Calculated properties

Crystal	Symmetry	Method	Remark	Formation energy per atom [eV/atom]	lab value
Co₂InAg₃Au₄	Amm2	WC	not the ground state; doubtful: it includes the strain energy of another functional's geometry	0.09	-
Ir2Co3Rh	Pmm2	PBEsol	-	0.06	-
Ba4PtP	P2/m	r2SCAN	-	-0.85	-
MgAl2TiO6	P-3m1	r2SCAN	-	-3.16	-
ZnGeO₃	R32	PBEsol	-	-1.59	-
Ca2Sc2O5	C2/m	LDA	doubtful: it includes the strain energy of another functional's geometry	-3.82	-
ZnMgSe2	Pmc21	PBEsol	-	-0.93	-
LaSb₂	P4/nmm	MACE-MPA-0 (machine-learned potential)	-	-0.80	LaSb2 (Cmce): formation enthalpy -276 kJ/mol (300 K, direct-reaction isoperibol calorimetry)
BaSi2	P4332	r2SCAN	-	-0.43	BaSi2 (Pnma): formation enthalpy -140 kJ/mol (powder, Knudsen effusion vapour pressures)
PdNi₂Al	P4/mmm	PET-OMat-S (machine-learned potential)	-	-0.47	-
ordered Sn₃.₅Si₂.₅Pb	R3m	PET-OMAD-S (machine-learned potential)	-	0.21	-
ZnSnCl₆	R3̄	PBEsol	-	-0.97	-
SrAuP	I4̄m2	PET-OMat-S (machine-learned potential)	-	-0.85	-
Ta₄ReWMnV	Pmm2	r2SCAN	-	-0.18	-
TaWCo₂	P2₁/m	r2SCAN	-	0.09	-
Ca₂IrO₄	I4/mmm	LDA	-	-2.42	-
Au₂Ag₆Bi	Immm	WC	doubtful: it includes the strain energy of another functional's geometry	0.06	-
Nb₂IrAl₅	C2/m	PBEsol	-	-0.30	-
B₅PBi₂Sb₂	I4̄m2	PET-OMAD-S (machine-learned potential)	-	0.48	-
Mn₂CSb	P6₃/mmc	PET-OMat-S (machine-learned potential)	-	0.06	-
Sc4In3N7	I4mm	TPSS	doubtful: it includes the strain energy of another functional's geometry	-1.02	-
InAl₃N₃As	Cm	HSE06	-	-0.62	-
Fe₃GaSn₂	P6/mmm	MACE-MPA-0 (machine-learned potential)	not the ground state	-0.04	-
Pb₃ZnS₄	Pmn2₁	HSE06	-	-0.54	-